DFT results

Q: What does DFT-PBEsol give for YNiSe3 [Pnma]?
A: The E_form is -1.03 eV/atom.

Task: estimate the DD-RSH-CAM result for Al₇As₄Sb₃ [R3, rhombohedral] (ε_[0001] = +2.4%, uniaxial).
Answer: calculated bandgap 1.82 eV
In experiments on Al7As4Sb3 (alloy, F-43m), the band gap is 1.64 eV (film, photocurrent spectrum).

Task: estimate the SOGGA result for Nb₃Pt₂ [I4/mmm, tetragonal].
Answer: E_form -0.43 eV/atom

Task: estimate the TM result for Fe₂Co [P3̄m1, trigonal] (+2.4% biaxial (0001) strain at constant perpendicular cell length).
Answer: DOS near E_F (about ±0.2 eV) 0.491 states/eV per atom, average Fermi velocity 5.062 10⁵ m/s, near-E_F spin polarization -38.54 % and highest spin magnetic moment among all atomic sites 2.589 μ_B

Task: estimate the DFT-PBEsol result for Mn₇NiN₂ [P4/mmm, tetragonal] (remark: doubtful).
Answer: volume 10.3 A^3/atom

Q: What does DFT (r2SCAN) give for LaAgO₃ [Pm3̄m, cubic]?
A: The DOS near E_F (about ±0.2 eV) is 0.169 states/eV per atom.

Q: What does DFT (r2SCAN) give for Zr₆TiV₃Ag₂ [Cmmm, orthorhombic] (remark: doubtful)?
A: The total magnetic moment per atom is 0.37 Bohr magnetons per atom.

Task: estimate the MVS result for Hf4ZrS6Se4 [P3m1] (at 0.5 GPa).
Answer: calculated bandgap 1.03 eV

Q: What does hybrid DFT (HSE06) give for CdCN₂ (cadmium cyanamide) [R3̄m, rhombohedral] ([112̄0], [0001] shear strain component = +1.2%)?
A: The average nearest-neighbour interatomic distance is 1.515 Å, the min. N–1NN distance is 1.226 Å and the largest N–ligand distance in the first coordination shell is 1.226 Å.

Task: estimate the M08-HX result for LiSbS₂ [Pnma, orthorhombic] (at 3 gigapascals).
Answer: calculated lowest direct bandgap 4.919 eV and median of the energy distribution of optical transitions 7.731 eV

Q: What does DFT-PBEsol give for TiMoAs₂ [Pmc2₁, orthorhombic] (ε_[001] = -2%, uniaxial)?
A: The volume is 16.1 A^3/atom.

Q: What does DFT (LDA) give for Mn2GeI6 [P-31m]?
A: The lowest zone-center optical phonon frequency (negative if imaginary) is 47.56 cm^-1.

Q: What does DFT (r2SCAN) give for Pt₇Ni₃ [C2/m, monoclinic] (↑↓↑↓ spin stacking of (010) planes)?
A: The total magnetic moment per atom is 0.00 Bohr magnetons per atom.

Q: What does optB88-vdW give for NbMoAgAl5 [Pmm2] (remark: doubtful: it includes the strain energy of another functional's geometry)?
A: The E_form is -0.27 eV/atom.

Task: estimate the PBEsol+D3(BJ)-ATM result for CaOF [C2/m, monoclinic] (under biaxial strain of +1.2% in the (001) plane).
Answer: volume 12.8 A^3/atom

Q: What does hybrid DFT (HSE06) give for Sn₂GeS₆ [P3̄m1, trigonal]?
A: The calculated bandgap is 1.60 eV.